| Formula | Symmetry | Case | Theory | Remark | Calculated band gap [eV] | experimental value |
|---|---|---|---|---|---|---|
| orthorhombic GeSc$_2$Se$_2$Te$_2$ | Imm2 | (100) surface, 8.5 Å thick | optB88-vdW | - | 0.61 | - |
| cubic Ru$_2$Mg$_3$ | P4$_1$32 | (001) surface, 3.5 Å thick | DFT-PBE | - | 0.00 | - |
| orthorhombic Sn$_2$SiGeO$_8$ | Immm | - | HSE06@PBE | - | 2.90 | - |
| rocksalt tin telluride | Fm$\bar{3}$m | (001) surface, 15.7 Å thick | DFT-PBEsol | - | 0.15 | bulk SnTe (rock salt, Fm-3m): band gap = 0.18 eV |
| α-lead fluoride | Pnma | - | DFT-PBEsol | - | 4.15 | PbF2 (cubic, Fm-3m): band gap = 5.0 eV |
| monoclinic Ga$_3$In$_3$SbAs$_5$ | Cm | - | DFT (LDA) | - | 0.00 | - |
| cubic potassium fluoride (KF) | Fm$\bar{3}$m | - | TPSS | - | 6.52 | band gap = 11.0 eV (NaCl structure, approximate value) |
| Sb$_4$Se$_3$S$_3$ | - | sheet | HSEsol | - | 1.54 | - |
| monoclinic Ge$_2$BiSbTe$_5$ | Cm | - | DFT-HSE06 | doubtful: the k-points may have missed a band edge, or a crossing of bands | 0.44 | - |
| rhombohedral ZnSnSe$_2$ | R3m | sheet, 1L nanosheet | HSE06@PBE | - | 2.08 | - |
| rocksalt barium sulfide | - | (110) surface, 11.4 Å thick | GLLB-SC | - | 3.96 | bulk BaS (rock salt, Fm-3m): band gap = 3.8 eV |
| monoclinic FeNi | C2/m | (100) surface, 8.2 Å thick | DFT (LDA) | - | 0.00 | - |